Simulation summary

compound  space group  system  theory  result  measured
Hf₃TiAlSi₃  #6  -  PET-OMAD-S (machine-learned potential)  atomic volume 17 Å³ per atom  -
SnSe  #225  using the GeSe cell parameters  PBEsol  compression modulus 123 GPa  unstrained SnSe (GeS-type orthorhombic (Phase I), Pnma): bulk modulus 39.8 GPa (powder, 300 K, EOS fit to synchrotron XRD P-V data)
ordered GaTe₀.₅Se₀.₅  -  2D form, -1% in-plane uniaxial strain perpendicular to the shortest lattice vector  HSE06@PBE  theoretical lowest direct band-gap energy E_dir 1.891 eV  -
Ti2Mo2CN3  P3m1  -1% uniaxial strain along [0001]  PBE  strain energy per atom 2.053 meV per atom; uniaxial stress (tension positive) -6.330 GPa  -